Formula, Symmetry, experiment, Functional, Result
Co2MnTi3(PO4)6, P1, -, r2SCAN+U, E_f -2.58 eV/atom
hexagonal Rb2SnGe3O9, P6_3/m, Rb2SnGe3O9 (P-3c1): volume 14.87 Å³/atom (diffraction), r²SCAN, average volume per atom 15.5 Å³/atom